* Ba₂NF (R3̄m), under 2 GPa pressure: PBEsol (remark: without LO-TO splitting) highest zone-center phonon 398 cm-1
* NiV₅ (Cmmm), under 1.5 GPa pressure: HISS density of states within about 0.2 eV of the Fermi level 0.744 states/eV per atom
* Ti2Rh (Fd-3m): r²SCAN+SOC density of states within about 0.2 eV of the Fermi level 1.701 states/eV per atom
* ordered PbHf₀.₅Zr₀.₅O₃ (P1): HSE06 (remark: doubtful: it includes the strain energy of another functional's geometry) energy of mixing from PbZrO3 and PbHfO3 in the Cm structure -4.211 meV/atom
* La2AgF8 (C2/m): r²SCAN lowest optical phonon at the zone centre (negative if imaginary) 40.45 cm⁻¹
* ordered AlAs₀.₂Sb₀.₈ (I4̄m2): r²SCAN transverse speed of sound in a polycrystal 2.888 km/s, elastic Debye temperature 314.1 K
* PtTi₃ (Pm3̄n), shear strain of +4.5% between the [001] and [110] directions: BLYP density of states within about 0.2 eV of the Fermi level 1.359 states/eV per atom, energy relative to the unstrained cell 3.995 meV/atom, shear stress 1.886 GPa
* PbPt₄ (I4/m): HSE12s (remark: without LO-TO splitting) highest zone-center phonon 150 cm-1
* c-boron nitride, (111)-plane biaxial strain: +0.5%: PET-OMAD-S (machine-learned potential) energy relative to the unstrained cell 0.859 meV/atom, mean in-plane stress, positive in tension 4.719 GPa
* CuZr₂Hf (P4/mmm): r²SCAN resistivity from phonons at 300 K (in the basal plane) 34.92 μΩ cm, resistivity from phonons at 300 K (along c) 57.53 μΩ cm, electron-phonon coupling constant λ 0.357, electrons' mean free path at 300 K 5.260 nm
* CuNiGe4 (R-3m): PBEsol elastic constant C33 129.8 GPa, elastic constant C44 21.69 GPa, Poisson's ratio (Hill average) 0.407, longitudinal speed of sound in a polycrystal 4.407 km/s, transverse speed of sound in a polycrystal 1.747 km/s, elastic Debye temperature 234.2 K
* ordered In₁.₅Al₀.₅O₃ (R3): r²SCAN formation energy -2.15 eV/atom
* ordered Rb₀.₅Li₀.₅Br (Immm), under 1.5 GPa pressure: PBEsol lowest optical phonon at the zone centre (negative if imaginary) 34.19 cm⁻¹, mean electronic relative permittivity 2.934, long-wavelength refractive index (mean over directions) 1.713
* FeSi-type osmium monosilicide (P2₁3): LDA volume 13.2 Å³/atom [experiment: volume 13.22 Å³/atom (diffraction)]
* LaZn3Si (P4mm): r²SCAN resistivity at 300 K 31.5 μΩ cm
* Pt₄Ni₃Al (I4/mmm): PET-OMat-S (machine-learned potential) volume 13.5 Å³/atom
* CoRhAg2Te8 (C2/m): AM05 volume 24.9 Å³/atom
* VTiBr₆ (P3̄1m), in the HfVBr₆ lattice: rVV10 calculated band gap 0.29 eV
* InGaP2 (R3m), on the lattice of InGaAs2: r²SCAN lowest optical phonon at the zone centre (negative if imaginary) 52.38 cm⁻¹
* Sn₃SrSe₄ (Pm3̄m): PET-OMAD-S (machine-learned potential) formation energy -0.85 eV/atom
* PbSrS₂ (P4/mmm): PET-OMat-S (machine-learned potential) shear modulus (Hill average) 28.76 GPa, Young's modulus (Hill average) 72.18 GPa, Poisson's ratio (Hill average) 0.255, longitudinal speed of sound in a polycrystal 4.015 km/s, transverse speed of sound in a polycrystal 2.304 km/s, elastic Debye temperature 252.4 K
* scheelite-type yttrium vanadate, -1% uniaxial deformation along [001]: PBE0 calculated band gap 5.14 eV [experiment: unstrained YVO4 (I41/amd): band gap 3.7 eV (phosphor host, Eu activated)]
* Mn3FeAu2C2 (Pm): PET-OMat-S (machine-learned potential) shear modulus (Hill average) 62.01 GPa, Young's modulus (Hill average) 165.3 GPa, highest zone-centre vibration of the computed cell 642.9 cm⁻¹, energy of mixing from Mn2AuC and Fe2AuC in the R-3m structure -3.541 meV/atom, Poisson's ratio (Hill average) 0.333, longitudinal speed of sound in a polycrystal 4.712 km/s
* MoTiW₂Te₈ (P6̄m2), -0.75% uniaxial deformation along [112̄0]: r²SCAN+rVV10 lattice constant c 28.28 Å, density 8.125 g/cm³, mean distance to the nearest neighbour 2.730 Å, shortest distance from Te to its first shell of neighbours 2.725 Å, longest distance from Te to its first shell of neighbours 2.750 Å, mean transverse strain 0.165 %